{"formula": "La2Zr2O7 (lanthanum zirconium oxide)", "sg": "No. 12", "xc": "CHGNet 0.3.0 (machine-learned potential)", "shear modulus (Hill average) [GPa]": 20.53, "Young's modulus (Hill average) [GPa]": 57.57, "Poisson's ratio (Hill average)": 0.402, "longitudinal speed of sound in a polycrystal [km/s]": 5.203, "transverse speed of sound in a polycrystal [km/s]": 2.107, "elastic Debye temperature [K]": 267.7, "measured": "La2Zr2O7 (Fd-3m): Young's modulus 239 GPa (powder), longitudinal speed of sound 6.371 km/s (polycrystal, 98.75% dense, ultrasonic reflection), transverse speed of sound 3.72 km/s (polycrystal, 98.75% dense, ultrasonic reflection); La2Zr2O7 (pyrochlore, Fd-3m): shear modulus 94.2 GPa (ceramic, 298 K, fully dense value, ultrasonic pulse-echo), Poisson's ratio 0.268 (298 K, ultrasonic pulse-echo)"}
{"formula": "Pu2Pt2Ga", "sg": "P4/mbm", "xc": "DFT-PBEsol", "remark": "not the ground state", "bulk modulus [GPa]": 115}
{"formula": "CrRu5Si4", "sg": "No. 123", "xc": "DFT-PBEsol", "remark": "not the ground state", "density of states within about 0.2 eV of the Fermi level [states/eV per atom]": 0.414, "shear modulus (Hill average) [GPa]": 124.7, "Young's modulus (Hill average) [GPa]": 319.5, "elastic constant C11 [GPa]": 445.5, "elastic constant C12 [GPa]": 80.96, "elastic constant C13 [GPa]": 177.6}
{"formula": "C5RuSe5", "sg": "No. 15", "case": "under 2 GPa pressure", "xc": "DFT (LDA)", "hole mass (harmonic mean over directions) [m_e]": 0.962}